Task: estimate the GGA-PBE result for V2Hf3N5 (space group R-3m) (on the lattice of Hf3Ti2N5).
Answer: DOS within ~0.2 eV of EF 0.556 states/eV per atom, spin polarisation near the Fermi level 24.30 % and maximum spin magnetic moment on a single atom 0.602 Bohr magnetons

Task: estimate the GGA-PBEsol result for Nb2C (space group P-3m1) (-1% biaxial strain in the (0001) plane).
Answer: DOS within ~0.2 eV of EF 0.453 states/eV per atom, elastic strain energy 4.320 meV atom⁻¹ and average in-plane stress (tensile positive) -5.179 GPa

Task: estimate the GLLB-SC result for MgCd4ZnS6 (space group P3m1) (-2.4% biaxial strain in the (10-10) plane).
Answer: computed direct band gap 2.718 eV

Q: What does GGA-PBEsol give for NbTiPb2O6 (space group P4/mmm) (at 10 GPa)?
A: The ΔV/V is -4.633 %.

Experiment gives SnO2 (P42/mnm) a highest zone-centre phonon of 781 cm⁻¹ (Raman).
Task: estimate the GGA-PBE result for SnO2 (space group P6222) (remark: without LO-TO splitting).
Answer: highest-frequency Γ mode without LO–TO splitting 853 cm^-1

Task: estimate the PBE+D4 result for GaAgSeTe (space group P4/mmm).
Answer: formation energy -0.18 eV per atom

Task: estimate the PET-OMat-S (machine-learned potential) result for Al4Te3 (space group R-3m).
Answer: lowest q = 0 optical phonon frequency ν_opt (minus sign if imaginary) 61.23 cm^-1

Q: What does PET-MAD-S 1.6 (machine-learned potential) give for SiGeO4 (space group I41md)?
A: The lowest q = 0 optical phonon frequency ν_opt (minus sign if imaginary) is 201.2 cm^-1.

Task: estimate the GGA-PBEsol result for Ni3Co3FeMn (space group Pmm2).
Answer: formation energy -0.01 eV per atom

Q: What does PBE+D3(BJ) give for Janus SnSSe (space group P3m1)?
A: The mass per unit volume is 5.290 g/cm^3, the average nearest-neighbor distance ⟨dNN⟩ is 2.643 angstrom, the cell parameter a is 3.754 angstrom, the unit cell dimension c is 5.909 angstrom and the ⟨dNN⟩ (Sn site, 6-fold coordination) is 2.657 angstrom.

Q: What does MACE-MPA-0 (machine-learned potential) give for Pd3Mg (space group Cmmm)?
A: The volume per atom is 15.8 Å³ per atom.

Q: What does MACE-MPA-0 (machine-learned potential) give for PdAgCo2 (space group P-6m2) (-0.8% uniaxial strain along [1-100])?
A: The volume per atom is 14.0 Å³ per atom.